HSE06 gives a neutral Ti antisite on the Hf site (Ti$_\text{Hf}$) in a sheet of ordered Hf$_{0.75}$Ti$_{0.25}$Se$_{2}$ (36-atom cell) a calculated largest E$_{g}$ near the Fermi energy of 0.863 eV and a calculated HOMO-LUMO gap of 0.863 eV. GFN1-xTB (tight binding) gives C on the Ge site (C$_\text{Ge}$) (site 5 of 5) in ordered Sn$_{0.1}$Si$_{0.4}$Ge$_{0.5}$ (Cm) (1 in 15) a calculated largest E$_{g}$ near the Fermi energy of 0.336 eV and a calculated HOMO-LUMO gap of 0.336 eV. PBEsol0 predicts that a neutral Sc vacancy (V$_\text{Sc}$) (site 2 of 3) in In1 N6 Sc5 (P2/m) (24-atom cell) (remark: doubtful: the moment doesn't fit the electron count, so bands are partly filled on this k-mesh) has a calculated largest E$_{g}$ near the Fermi energy of 1.560 eV, a calculated HOMO-LUMO gap of 0.000 eV, a M$_{tot}$ per cell of 1.5 μ_B and a maximum site-projected spin moment of 0.326 μ_B. HSE06@PBE predicts that a neutral O vacancy (V$_\text{O}$) (site 4 of 6) in ordered Hf$_{0.25}$Zr$_{0.75}$O$_{2}$ (Amm2) (24-atom cell) has a calculated largest E$_{g}$ near the Fermi energy of 3.741 eV and a calculated HOMO-LUMO gap of 2.021 eV. GGA-PBEsol gives Al substituting for Ge (site 2 of 2) in GeSi2 (P3m1) (1 in 8) a calculated largest E$_{g}$ near the Fermi energy of 0.265 eV and a calculated HOMO-LUMO gap of 0.000 eV. LDA gives Al5 Ga2 In1 N8 (P$\bar{4}$2m) a calculated largest E$_{g}$ near the Fermi energy of 2.421 eV and a calculated HOMO-LUMO gap of 2.421 eV. HSE06@PBE predicts that a neutral Se antisite on the S site (Se$_\text{S}$) in Ga3 In1 S1 Se3 (P3m1) (32-atom cell) has a calculated largest E$_{g}$ near the Fermi energy of 1.409 eV and a calculated HOMO-LUMO gap of 1.409 eV. LDA predicts that ordered CdSe$_{0.4}$Te$_{0.6}$ (Cm) has a calculated largest E$_{g}$ near the Fermi energy of 0.437 eV and a calculated HOMO-LUMO gap of 0.437 eV. Experimentally, CdSe0.4Te0.6 (alloy) has a band gap of 1.32 eV (minimum of gap versus composition). GGA-PBEsol predicts that ordered CdSe$_{0.75}$S$_{0.25}$ (P$\bar{4}$3m) has a calculated largest E$_{g}$ near the Fermi energy of 0.548 eV and a calculated HOMO-LUMO gap of 0.548 eV. LDA gives Se substituting for Cl in K2ClBr (R-3m) (25% Se) a calculated largest E$_{g}$ near the Fermi energy of 3.411 eV and a calculated HOMO-LUMO gap of 0.000 eV. GGA-PBEsol gives Cd1 In1 O4 Sc1 (R3m) a calculated largest E$_{g}$ near the Fermi energy of 1.250 eV and a calculated HOMO-LUMO gap of 1.250 eV. PBEsol0 predicts that Ge1 O8 Si1 Ti2 (Immm) has a calculated largest E$_{g}$ near the Fermi energy of 3.520 eV and a calculated HOMO-LUMO gap of 3.520 eV. HSE03 gives ordered Cs$_{0.75}$Rb$_{0.25}$F (Pm$\bar{3}$m) a calculated largest E$_{g}$ near the Fermi energy of 6.891 eV and a calculated HOMO-LUMO gap of 6.891 eV. PBE0 predicts that Cr on the W site (Cr$_\text{W}$) in 2H-tungsten disulfide (P6$_{3}$/mmc) (12.5% Cr) (remark: doubtful) has a calculated largest E$_{g}$ near the Fermi energy of 1.909 eV and a calculated HOMO-LUMO gap of 1.909 eV. In experiments on undoped WS2 (P63/mmc), the band gap is 1.49 eV (scanning tunnelling spectroscopy). PBE0@PBE gives a neutral Sn vacancy (V$_\text{Sn}$) (site 1 of 2) in Bi1 Na1 O6 Sn2 (R3) (30-atom cell) (remark: doubtful) a calculated largest E$_{g}$ near the Fermi energy of 2.066 eV. HSE06@PBE gives ordered Ga$_{0.5}$Al$_{0.5}$N (Cm) a calculated largest E$_{g}$ near the Fermi energy of 4.294 eV and a calculated HOMO-LUMO gap of 4.294 eV. PBE+U gives Ti on the Hf site (Ti$_\text{Hf}$) in ordered Hf$_{0.5}$Zr$_{0.5}$O$_{2}$ (I4$_{1}$/a) (1 in 4) a calculated largest E$_{g}$ near the Fermi energy of 3.747 eV and a calculated HOMO-LUMO gap of 3.747 eV. optB88-vdW+U gives ZrSnS4 (P-3m1) a calculated largest E$_{g}$ near the Fermi energy of 0.923 eV and a calculated HOMO-LUMO gap of 0.923 eV. r2SCAN+D3(BJ) gives Ga on the Sn site (Ga$_\text{Sn}$) in S2 Se2 Sn1 Zr1 (P3m1) (1 in 4) a calculated largest E$_{g}$ near the Fermi energy of 0.679 eV and a calculated HOMO-LUMO gap of 0.000 eV. GGA-PBE predicts that O on the F site (O$_\text{F}$) (next to 2 Hf and 1 Ti) in F2 Hf1 N2 Ti1 (Pm) (1 in 8) has a calculated largest E$_{g}$ near the Fermi energy of 1.734 eV and a calculated HOMO-LUMO gap of 0.000 eV. GGA-PBEsol gives Ge on the Al site (Ge$_\text{Al}$) (next to 1 As and 3 P) in Al2 As2 Ga3 P3 (Cm) (1 in 6) a calculated largest E$_{g}$ near the Fermi energy of 1.147 eV and a calculated HOMO-LUMO gap of 0.000 eV. HSE06 gives MnO (manganese(II) oxide) (R$\bar{3}$m) a calculated largest E$_{g}$ near the Fermi energy of 2.955 eV, a calculated HOMO-LUMO gap of 2.955 eV and a maximum site-projected spin moment of 4.518 μ_B. In the lab, it shows an ordered moment of 4.7 μB (NaCl type, rhombohedrally distorted, for Mn). In the lab, MnO (Fm-3m) shows a band gap of 3.6 eV (298 K). MS2 gives P on the S site (P$_\text{S}$) in ordered PbS$_{0.5}$Se$_{0.5}$ (R$\bar{3}$m) (14.3% P) a calculated largest E$_{g}$ near the Fermi energy of 0.356 eV and a calculated HOMO-LUMO gap of 0.000 eV. When undoped PbS0.5Se0.5 (alloy, Fm-3m) is measured, the band gap is 0.33 eV (300 K). HSE06 predicts that ScCu2InO4 (P-3m1) (under -1% of biaxial strain in the (0001) plane) has a calculated largest E$_{g}$ near the Fermi energy of 2.030 eV and a calculated HOMO-LUMO gap of 2.030 eV. r²SCAN predicts that a neutral Se vacancy (V$_\text{Se}$) in Hg1 Mg1 Se1 Te1 (R3m) (28-atom cell) has a calculated largest E$_{g}$ near the Fermi energy of 1.001 eV and a calculated HOMO-LUMO gap of 1.001 eV. LDA predicts that ZrSSe (P3m1) has a calculated largest E$_{g}$ near the Fermi energy of 0.506 eV and a calculated HOMO-LUMO gap of 0.506 eV. Measurements on ZrSSe (alloy, P-3m1) find a band gap of 1.32 eV (optical absorption). r2SCAN+D3(BJ) gives Mo1 Se1 Te1 (R3m) a calculated largest E$_{g}$ near the Fermi energy of 0.805 eV and a calculated HOMO-LUMO gap of 0.805 eV. PBE0@PBE gives I on the Cl site (I$_\text{Cl}$) (site 2 of 3) in ordered K$_{0.8}$Na$_{0.2}$Cl (R$\bar{3}$m) (1 in 15) a calculated largest E$_{g}$ near the Fermi energy of 6.215 eV and a calculated HOMO-LUMO gap of 6.215 eV. r²SCAN predicts that α-quartz beryllium fluoride (P3$_{1}$21) has a calculated largest E$_{g}$ near the Fermi energy of 9.436 eV and a calculated HOMO-LUMO gap of 9.436 eV.